Computed values

[r2SCAN+U] cubic LaCu3Fe4O12 (Im-3): dE_g/dP = -4.1 meV/GPa, theoretical band-gap deformation potential dE_g/d ln V = 0.85 eV, theoretical a_V (lowest direct gap) = 1.03 eV, logarithmic volume derivative of the magnetic moment = 0.12, bulk modulus = 206 GPa [experimental value: bulk modulus 133 GPa (volume against hydrostatic pressure)]
[HSE06] monoclinic Na3LaNd2Te6 (C2/m) (remark: 4f levels left out): theoretical band gap E_g = 1.8 eV